ordered InSe<sub>0.75</sub>S<sub>0.25</sub> [P3m1, no. 156] by r2SCAN+D3(BJ) → formation energy -0.68 eV per atom
FeWS3Se [No. 156], under 0.5 GPa pressure by rev-vdW-DF2 → volume 17.4 Å³ per atom
cesium manganese phosphide (CsMn<sub>2</sub>P<sub>2</sub>) [I4/mmm, no. 139] by LDA → volume 19.8 Å³ per atom; vs measured: volume = 23.87 Å³/atom (diffraction)
SnPtSe<sub>2</sub>S<sub>2</sub>, 2D sheet, in-plane ε<sub>xx</sub> = ε<sub>yy</sub> = +4.5% by PBEsol (remark: without LO-TO splitting) → highest zone-center phonon 311 cm⁻¹
lanthanum oxide (La<sub>2</sub>O<sub>3</sub>) [P-4m2, no. 115] by r2SCAN → volume 18.7 Å³ per atom; vs measured: La2O3 (Ia-3): volume = 18.62 Å³/atom (diffraction)
alpha-quartz SiO<sub>2</sub> [P3<sub>1</sub>21, no. 152] by PBEsol → lowest optical phonon at the zone centre (negative if imaginary) 121.8 cm⁻¹, mean electronic relative permittivity 2.482, long-wavelength refractive index (mean over directions) 1.575, birefringence (extraordinary less ordinary index) 0.009; vs measured: electronic permittivity = 2.4 (α-quartz), refractive index = 1.552 (quartz, single crystal, at 515 nm), size of the birefringence = 0.0088 (quartz, single crystal, at 1000 nm)
Cd<sub>2</sub>ZnS<sub>2</sub>Se [Imm2, no. 44], -0.8% biaxial strain parallel to (010) by PBE → energy relative to the unstrained cell 1.119 meV/atom, mean in-plane stress, positive in tension -0.736 GPa
vanadium tungsten carbide (VWC) [Pmn2<sub>1</sub>, no. 31], +0.8% uniaxial deformation along [100] by PBE → volume 11.8 Å³ per atom
intermetallic CoNiCu [P3m1, no. 156], +1.5% biaxial strain parallel to (10-10) by EAM (force field) → energy relative to the unstrained cell 3.944 meV/atom, mean in-plane stress, positive in tension 3.607 GPa
ordered Hf<sub>0.4</sub>Zr<sub>0.6</sub>S<sub>2</sub>, 2D sheet, in-plane ε<sub>xx</sub> = ε<sub>yy</sub> = -1.2% by PET-MAD-S 1.6 (machine-learned potential) → energy relative to the unstrained cell 3.142 meV/atom, mean in-plane stress, positive in tension -1.096 N/m
D022 TiAl<sub>3</sub> [I4/mmm, no. 139] by PBE → lattice constant a 3.844 Å, lattice constant c 8.622 Å, density 3.358 g/cm³, mean distance to the nearest neighbour 2.718 Å; vs measured: a = 3.84, c = 8.596 Å (tI8), density = 3.36 g/cm³
titanium platinum silicide (TiPt<sub>3</sub>Si<sub>4</sub>) [Pm, no. 6] by LAK → formation energy -0.55 eV per atom